[DFT-LDA] tetragonal hafnium osmium palladium phosphide (Hf2OsPdP2) (#115): V/N = 17.2 Å^3/atom
[MACE-MPA-0 (machine-learned potential)] hexagonal ScAgGa intermetallic (#187): V/N = 18.8 Å^3/atom
[PET-OMat-S (machine-learned potential)] orthorhombic Co3P2O8 (#64): V/N = 10.3 Å^3/atom; vs measured: Co3P2O8 (P21/c): volume = 11.17 Å³/atom (diffraction)
[HSE06 hybrid DFT] Na2LiMoO3F3 (R3): V/N = 12.5 Å^3/atom
[DFT (PBEsol)] trigonal strontium copper lead antimonide (SrCu2PbSb2) (#164): V/N = 24.5 Å^3/atom
[DFT (PBEsol)] monoclinic AgGe2Te3 (#15), biaxially strained by -1% in the (010) plane: V/N = 24.4 Å^3/atom
[DFT (PBEsol)] orthorhombic Co2Cu4AgAl intermetallic (#25): V/N = 12.0 Å^3/atom
[DFT (PBEsol)] monoclinic In6NSb2PAs2 (#8): V/N = 27.0 Å^3/atom
[DFT (PBEsol)] RbKHgSb (P63mc): V/N = 37.0 Å^3/atom
[HISS] Tl2MnSiTe4 (I-42m): V/N = 31.9 Å^3/atom
[r2SCAN+D3(BJ)] TiSn2PtSe8 (P2/m): V/N = 24.4 Å^3/atom
[HSEsol] orthorhombic ordered Ti2PtSi1.5Ge0.5 (#38): V/N = 14.5 Å^3/atom
[r2SCAN meta-GGA] Sc2HfZr2Co2 (P1), +2% uniaxial strain along [100]: V/N = 19.5 Å^3/atom
[DFT (PBEsol)] monoclinic ordered Ba0.5Ca0.5Mn2As2 (#6), biaxially strained by +2% in the (001) plane: V/N = 19.4 Å^3/atom
[r2SCAN meta-GGA] rhombohedral In6AlAs6Bi (#160): V/N = 29.0 Å^3/atom
[DFT (PBEsol)] cubic PuRh3 intermetallic (#221): V/N = 15.2 Å^3/atom; vs measured: volume = 16.11 Å³/atom (diffraction)
[r2SCAN meta-GGA] tetragonal GaMnIr2 intermetallic (#123): V/N = 13.9 Å^3/atom
[PET-OMat-S (machine-learned potential)] trigonal CoAg4Cu5 intermetallic (#156): V/N = 14.3 Å^3/atom
[DFT (PBEsol)] orthorhombic CoPt5 intermetallic (#65): V/N = 14.4 Å^3/atom
[DFT (PBEsol)] tetragonal Ti2MoGa2 intermetallic (#127): V/N = 15.4 Å^3/atom
[BEEF-vdW] rhombohedral titanium chromium nitride (Ti4CrN5) (#166): V/N = 9.5 Å^3/atom
[rev-vdW-DF2] trigonal titanium molybdenum sulfide (TiMo2S8) (#164): V/N = 23.5 Å^3/atom
[rev-vdW-DF2] In2ZrBr6 (R-3): V/N = 32.2 Å^3/atom
[HSE06+D3(BJ)] monoclinic C6H4Br2O2Se (#7): V/N = 13.8 Å^3/atom; vs measured: volume = 13.96 Å³/atom (120 K, diffraction)